First-principles data

orthorhombic CuSiO3 (space group Pmma, No. 51) by PBE+D3(BJ) (remark: not the ground state) => largest single-site spin moment (m_max) 0.662 μB
tetragonal SrCu2Sb2 (space group P4/nmm, No. 129) by DFT-r2SCAN => average volume per atom 22 Å³ per atom
hexagonal MoRuN2 (space group P63/mmc, No. 194) by PET-OMAD-S (machine-learned potential) => lowest optical phonon frequency at Γ (imaginary shown as negative) 80.71 cm⁻¹
rhombohedral MnBi2S2Te2 (space group R3m, No. 160), nanosheet, 1L by DFT (LDA) (remark: doubtful) => electron affinity χ 3.8 eV
In3Al2GaSe6, nanosheet by revTPSS => calculated electronic band gap 2.2 eV
trigonal CuZnS2 (space group P3m1, No. 156), with +2% equibiaxial strain applied parallel to (0001) by DFT-r2SCAN => D(E) averaged from about 0.4 eV below to about 0.4 eV above EF 0.506 states/eV per atom
tetragonal LaNi2B2C (100) (space group I4/mmm, No. 139), 3.8 Å thick layer by DFT-PBEsol => vacuum work function 4.0 eV
monoclinic In5P3Sb2 (space group Cm, No. 8), neutral P vacancy (site 3 of 3), 30-atom host supercell, chemical potentials taken from the elemental phases by PBEsol+D3(BJ) (remark: doubtful: it includes the strain energy of another functional's geometry) => formation energy E_f 2.6 eV
orthorhombic ScTaPt2Ga2 (space group Pmc21, No. 26), neutral Pt vacancy (4-fold site), 24-atom host supercell, chemical potentials taken from the elemental phases by PET-OMAD-S (machine-learned potential) => formation energy E_f 2.2 eV
monoclinic NaBiO2 (001) (space group C2/c, No. 15), 4.8 Å thick layer by DFT-PBE => mean nearest-neighbour distance 2.148 Å, slab thickness between the outermost nuclei 2.564 Å, minimum nearest-neighbour distance 2.044 Å
Zn5Se4Te (space group I-4m2), (100) surface, 8.1 Å film by DFT-PBEsol => ionization energy 5.3 eV
orthorhombic InAl6P5As2 (space group Imm2, No. 44), Ge-on-P substitution (site 2 of 5), with 10% germanium by PBEsol0 (remark: doubtful) => total spin moment ms of the cell 0.500 μB, largest single-site spin moment (m_max) 0.130 μB
trigonal ScInAl2N4 (space group P3m1, No. 156) by DFT-PBEsol => calculated min. direct gap 1.558 eV
PtSe2, nanosheet by DFT-HSE06 => ionization energy 6.2 eV
hexagonal SrAgAs (11-20) (space group P63/mmc, No. 194), 6.7 Å thick layer by PET-OMat-S (machine-learned potential) => γ_surf 0.8 J/m^2
orthorhombic Bi2Se2IBr (space group Pmn21, No. 31) by DFT-PBEsol => reciprocal of the direction-averaged inverse hole effective mass 0.713 mₑ
LaNiSi2 (space group Cmcm) by DFT-PBEsol => calculated electronic band gap 0.0 eV
tetragonal CrFeNiCu (110) (space group P4mm, No. 99), 3.4 Å thick layer by DFT-PBE => magnetic moment 0.8 μ_B/atom
monoclinic Sn3Ge3Si4 (space group Cm, No. 8), neutral Sn vacancy (next to 4 Ge), 30-atom host supercell by DFT-PBEsol => mean radial shift ⟨Δr⟩ of the defect's first neighbours (negative if inward) -0.652 Å, largest displacement of a host atom 0.812 Å
Ge3Si (space group P3m1), (11-20) surface, 4.0 Å film, hydrogen-capped by DFT-PBE => slab thickness between the outermost non-H nuclei 1.969 Å, smallest separation between two non-hydrogen atoms 2.402 Å
monoclinic ZrSnS4 (space group P2/m, No. 10), nanosheet, 1L by HSEsol => electron affinity χ 6.2 eV
orthorhombic Tl2ClI (space group Amm2, No. 38), nanosheet, 2 monolayers by DFT-PBEsol (remark: doubtful) => electron affinity χ 3.3 eV
chalcopyrite CdGeAs2 (space group I-42d), (110) surface, 4.3 Å film by DFT-PBE => γ_surf 0.4 J/m^2
rock-salt NaBr (space group Fm-3m), (001) surface, 8.9 Å film by PBE+D3 => electron affinity χ 2.0 eV [experimental value: NaBr (Fm-3m): electron affinity 0.4 eV (experimental parameter quoted from the review by Poole et al.)]
AgAuAs2O6 (space group C2/c) by PBE+D3 (remark: doubtful: it includes the strain energy of another functional's geometry) => mixing energy relative to AgAsO3 and AuAsO3 in the C2/c structure 10.41 meV/atom
GaBN2 (space group R3m), (11-20) surface, 4.3 Å film by HSE06@PBE => ionization energy 5.9 eV
rhombohedral Hf2AuAl3 (space group R-3m, No. 166), neutral Al on the Hf site, 24-atom host supercell, chemical potentials taken from the elemental phases by PET-OMAD-S (machine-learned potential) => formation energy E_f 1.4 eV
monoclinic ZrO2 (001) (space group P21/c, No. 14), 10.6 Å thick layer by DFT-PBE (remark: doubtful: the cells may differ in a second way, such as a distortion that only some of them made, so their differences needn't come from the stated change) => γ_surf 1.2 J/m^2 [experimental value: ZrO2 (monoclinic, P21/c): mean surface energy 1.9 J/m² (surface enthalpy, derived from experimental data)]
monoclinic Sn2GeC3Si4 (space group Cm, No. 8) by MACE-MPA-0 (machine-learned potential) (remark: doubtful: it relaxed to a cell whose proportions differ from the given one's by over 8%) => E_f 0.3 eV/atom
HfNbCN (space group R3m), neutral N vacancy, 28-atom cell, from the pure elements by DFT (LDA) => formation energy E_f 3.0 eV
trigonal Ga2Al2N3As (space group P3m1, No. 156), Hg-on-Al substitution (next to 4 N), site fraction 1/8 by LAK => D(E) averaged from about 0.4 eV below to about 0.4 eV above EF 0.068 states/eV per atom
rhombohedral Li6SbBi (space group R-3m, No. 166), neutral Sb vacancy, -0.5% biaxial strain in the (0001) plane (cubic {111}), 32-atom supercell, referenced to the pure elements by PET-OMat-S (machine-learned potential) => formation energy E_f 3.2 eV